DFT results

We ran DFT (r2SCAN) on cubic KCoF3 and found that its atomic volume is 13.3 A^3/atom. Experimentally, it has a volume of 13.49 Å³/atom (diffraction).